When a neutral Hf vacancy (4-fold site) in HfSnS3Te (Cm) (24-atom cell, from the pure elements) is calculated with r2SCAN+D3(BJ), the formation energy is 5.76 eV. When alpha-B (R-3m) is calculated with DD-r2SCANH, the computed widest gap near the Fermi level is 2.163 eV and the computed gap between filled and empty levels is 2.163 eV. As measured, B (β-rhombohedral, R-3m) has a band gap of 1.56 eV (intrinsic, approximate). When Zr2Ti4MoN7 (P-1) is calculated with r2SCAN-L, the density of states within about 0.4 eV of the Fermi level is 0.458 states/eV per atom. We ran r2SCAN+rVV10 on a (001)-oriented surface of Fe2Pt2Ni5 (C2/m) (12.5 Å slab) and found that its magnetic moment is 1.19 μB/atom. We ran HSE12 on the (110) surface of YNb2Ru3 (P4/mmm) (4.4 Å film) and found that its computed band gap is 0.00 eV. When a (110)-oriented surface of CoPtCu (P4mm) (5.7 Å slab) is calculated with WC (remark: doubtful: it includes the strain energy of another functional's geometry), the surface energy is 2.48 J/m2. When a (10-10)-oriented surface of ScGaN2 (R-3m) (5.4 Å slab) is calculated with sX-LDA, the computed smallest direct gap is 1.479 eV. We ran HLE17 on Te substituting for S (site 1 of 3) in a sheet of Pt2S3Se (5.56% Te) (remark: doubtful) and found that its electron affinity is 5.69 eV. When a Na dopant on a Zr site in Zr2Ti2VN5 (R-3m) (1 out of 8) is calculated with GGA-PBEsol (remark: doubtful: the cells may differ in a second way, such as a distortion that only some of them made, so their differences needn't come from the stated change), the substitution energy is 2.37 eV. We ran TASK on BaAuGa2 (Cmcm) and found that its density of states within about 0.2 eV of the Fermi level is 0.391 states/eV per atom. We ran r2SCAN+SOC on CuAl3 (P-3m1) and found that its density of states within about 0.4 eV of the Fermi level is 0.335 states/eV per atom. We ran r²SCAN on a Fe dopant on a Cr site in CrAl3 (I4/mmm) (1 out of 8) and found that its substitution energy is 0.17 eV. When SrPb2Se3 (Immm) is calculated with mBEEF, the computed band gap is 1.65 eV. When a Br dopant on a Te site (site 1 of 3) in In4SSe2Te3 (Cm) (1 out of 9) is calculated with DFT-LDA, the density of states within about 0.4 eV of the Fermi level is 0.219 states/eV per atom. We ran HSE on Ge substituting for Ga in Ba3Zn4Ga2 (C2/m) (25% Ge) and found that its density of states within about 0.4 eV of the Fermi level is 0.564 states/eV per atom. We ran GGA-PBEsol on a neutral In-on-Pt antisite in PtPd2In (P4/mmm) (32-atom cell, from the pure elements) and found that its formation energy is -0.79 eV. When a Ga dopant on a Si site in Ag2ZnSiS4 (Pmn2_1) (1 out of 4) is calculated with HSE, the computed widest gap near the Fermi level is 2.404 eV and the computed gap between filled and empty levels is 0.000 eV. In the lab, undoped Ag2ZnSiS4 (Pc) shows an optical gap of 3.28 eV. When a Pb dopant on an In site (site 2 of 4) in In4GaAlSb6 (Pmm2) (1 out of 8) is calculated with r2SCAN+rVV10, the density of states within about 0.4 eV of the Fermi level is 0.403 states/eV per atom. When a neutral missing Cu atom (next to 8 Au and 6 Cu) in MgAu5Cu4 (P4/mmm) (40 atoms/cell) is calculated with r²SCAN, the mean outward shift of the defect site's first shell of neighbours is -0.036 Å and the largest shift of a host atom is 0.105 Å. We ran optB88-vdW on a (110)-oriented surface of Sc5ZrIn4 (P4/mmm) (9.3 Å slab) and found that its density of states within about 0.2 eV of the Fermi level is 0.932 states/eV per atom. When Sc substituting for Zr (6-fold site) in hexagonal ZrO (P-62m) (11.1% Sc) is calculated with r²SCAN, the lattice constant a is 5.308 Å, the lattice constant c is 3.139 Å, the mean distance from the doped site to its 6 nearest neighbours is 2.235 Å and the change in volume per atom is -0.792 %. We ran HSE on a (10-10)-oriented surface of Cs2CaCdI6 (P-3m1) (21.4 Å slab) and found that its surface energy is 0.05 J/m2. We ran HSE12 on a neutral missing Ni atom in Hf3Fe2Ni (P4/mmm) (24 atoms/cell) and found that its density of states within about 0.4 eV of the Fermi level is 0.370 states/eV per atom. When a (110)-oriented surface of MgLa2Al (P4/mmm) (5.3 Å slab) is calculated with DFT-LDA, the work function is 3.44 eV. We ran r²SCAN on a (010)-oriented surface of Sr2ZrO4 (Pbam) (5.1 Å slab) and found that its surface energy is 1.31 J/m2. When an Ag dopant on a Ni site (site 1 of 2) in PtNi2Cu3Al6 (P4mm) (1 out of 8) is calculated with r2SCAN+rVV10, the substitution energy is 1.72 eV. We ran HSE on α-VIr (Cmmm) and found that its volume is 13.4 Å³/atom. Experimentally, it has a volume of 13.67 Å³/atom (diffraction). We ran HSE on a (110)-oriented surface of Sc4TiIn5 (P4/mmm) (6.6 Å slab) and found that its density of states within about 0.2 eV of the Fermi level is 0.578 states/eV per atom, its spin polarisation near the Fermi level is -12.37 % and its largest spin moment on one atom is 1.519 μB. We ran HSEsol on Ca4Sn2N (I41/amd) and found that its density of states within about 0.4 eV of the Fermi level is 0.398 states/eV per atom. When RhAgP2O8 (C2/m) is calculated with HSE, the largest spin moment on one atom is 0.582 μB. When a (001)-oriented surface of RbZnI3 (C2/m) (5.8 Å slab) is calculated with r2SCAN+D3(BJ)+SOC (remark: doubtful: it includes the strain energy of another functional's geometry), the surface energy is 0.10 J/m2. When a Zr dopant on a Mo site (site 1 of 2) in MoN (molybdenum mononitride) (P6_3/mmc) (1 out of 36) is calculated with BEEF-vdW, the density of states within about 0.4 eV of the Fermi level is 0.424 states/eV per atom.